We ran HSE06+D3 on rhombohedral Li2NbSe2Br in R-3m, rhombohedral and found that its calculated minimum direct band gap is 1.70 eV, its mass per unit volume is 5.60 g/cm3 and its energy above the convex hull of competing phases is 27 meV/atom.

We ran rev-vdW-DF2 on Mg(OH)Cl in P21/m and found that its calculated minimum direct band gap is 4.82 eV.

When monoclinic KMnO2 in P21/m, monoclinic is calculated with r²SCAN+U+rVV10, the calculated minimum direct band gap is 2.24 eV.

When hexagonal NaBeSb in P-6m2, hexagonal is calculated with HSEsol, the calculated minimum direct band gap is 1.91 eV and the mass per unit volume is 3.66 g/cm3. Experiment gives NaBeSb (Ni2In type, P63/mmc) a density of 3.71 g/cm³ (directly measured density).

We ran r²SCAN+D4 on triclinic C8H8S3 in P1, triclinic and found that its calculated minimum direct band gap is 3.05 eV.

When α-Sr2VO4 in I4/mmm is calculated with HSE06, the calculated minimum direct band gap is 1.32 eV and the mass per unit volume is 5.26 g/cm3. In experiments on Sr2VO4 (I4/mmm), the band gap is 0.2 eV (film, optical conductivity).

We ran r²SCAN+rVV10 on 1T-vanadium dichloride and found that its calculated minimum direct band gap is 2.51 eV.

When monoclinic Mg(ClO4)2·2H2O in C2/m, monoclinic is calculated with r²SCAN+rVV10, the calculated minimum direct band gap is 6.33 eV.

When orthorhombic Na2NiS2 in Ibam, orthorhombic is calculated with HSE06, the calculated minimum direct band gap is 2.22 eV.

When cubic Cs2InSbI6 in Fm-3m, cubic is calculated with HSE06, the calculated minimum direct band gap is 0.14 eV.

We ran HSE06 on orthorhombic GaAlN2 in Pna21, orthorhombic and found that its calculated minimum direct band gap is 4.41 eV, its mass per unit volume is 4.77 g/cm3 and its energy above the convex hull of competing phases is 2 meV/atom.

When emplectite (BiCuS2) is calculated with HSE06, the calculated minimum direct band gap is 1.47 eV and the calculated Eg (with SOC) is 1.07 eV. Experimentally, it has a band gap of 1.65 eV (approximate value).

We ran HSE06 on trigonal caesium hexafluorohafnate in P-3m1, trigonal and found that its calculated minimum direct band gap is 9.57 eV.

When monoclinic neodymia is calculated with r2SCAN (remark: 4f levels left out), the calculated minimum direct band gap is 4.24 eV. In experiments on Nd2O3 (Ia-3), the optical gap is 4.8 eV (give or take 0.1, at an unstated temperature, by spectroscopic ellipsometry, on an epitaxial film).

We ran HSE06 on monoclinic aluminium tantalate in C2/m, monoclinic and found that its calculated minimum direct band gap is 6.11 eV.

When hexagonal BaLa2O4 in P63/mmc, hexagonal is calculated with HSE06, the calculated minimum direct band gap is 4.75 eV.